Simulation summary

According to LAK, ZnGa₂SnN₄ (Pm) has a volume per atom of 12.9 Å3/atom.

When C18H4F4N4S4 (P-1) at ambient pressure is measured, the volume is 12.15 Å³/atom (93 K, diffraction). At the HSE06+D3 level, C18H4F4N4S4 (P-1) (at 3 GPa) shows a volume per atom of 10.7 Å3/atom.

According to PET-OMat-S (machine-learned potential), TiCo₂PtSi₅ (P3m1) has a volume per atom of 14.4 Å3/atom.

According to GAM, Hg3SSe2 (P3m1) (-1% uniaxial strain along [0001]) has a volume per atom of 31.1 Å3/atom.

At the PBEsol level, Mo₂Au (I4/mmm) (15 GPa) shows a volume per atom of 14.9 Å3/atom.

According to r²SCAN+D3(BJ), Hf₅S₂Se₆Te₂ (P3m1) (biaxially strained by -1.2% in the (0001) plane) has a volume per atom of 25.1 Å3/atom.

At the r²SCAN+D3(BJ) level, Ti₄SnS₁₀ (C2/m) (biaxially strained by +3.6% in the (001) plane) shows a volume per atom of 21.1 Å3/atom.

In the lab, unstrained BeO (P42/mnm) shows a volume of 6.97 Å³/atom (diffraction). According to Tersoff (force field), β-BeO (biaxially strained by -0.5% in the (001) plane) has a volume per atom of 7.9 Å3/atom.

At the MACE-MPA-0 (machine-learned potential) level, MoMnCu₆ (P6̄m2) (remark: not the ground state) shows a volume per atom of 12.9 Å3/atom.

At the r²SCAN level, WPtNi₄Si₆ (P4mm) shows a volume per atom of 12.4 Å3/atom.

According to r²SCAN, Hf₂Ta₇C₆ (P1) has a volume per atom of 13.1 Å3/atom.

At the HSEsol level, MgLaIrGe₂ (I4̄m2) (+2.4% [001] uniaxial strain) shows a volume per atom of 19.3 Å3/atom.

At the LDA level, MnSiAl₂ (I4/mmm) (remark: doubtful) shows a volume per atom of 12.7 Å3/atom.

At the GAM level, KCaSn₂O₆ (Cmmm) shows a volume per atom of 13.8 Å3/atom.

At the PBEsol level, LaSnSbO₆ (P312) shows a volume per atom of 14.2 Å3/atom.

According to PBEsol, V₆Cr₂Mo₃In (Immm) (12 GPa) has a volume per atom of 13.1 Å3/atom.

According to r²SCAN, HfMn₂Ni₉ (P4/mmm) (+0.75% [100] uniaxial strain) has a volume per atom of 11.7 Å3/atom.

According to GAM, Ba₂Ag₄Sn₃Bi (P4̄m2) has a volume per atom of 30.5 Å3/atom.

According to PBEsol, YAg₂Ga₂ (I4/mmm) has a volume per atom of 19.4 Å3/atom.

When KPuCO5 (P63/mmc) is measured, the volume is 13.78 Å³/atom (diffraction). According to LDA+U, KPuCO₅ (P6₃/mmc) has a volume per atom of 12.7 Å3/atom.

At the PBEsol level, CoAl₂SO₈ (Cmmm) shows a volume per atom of 8.4 Å3/atom.

According to mBEEF, RbKCdO₂ (I4mm) (biaxially strained by +1.5% in the (001) plane) has a volume per atom of 24.5 Å3/atom.

At the r²SCAN level, Ge₃SiC (Cm) shows a volume per atom of 17.4 Å3/atom.

At the SG4 level, Cs₂NaRhF₆ (Fm3̄m) shows a volume per atom of 16.7 Å3/atom.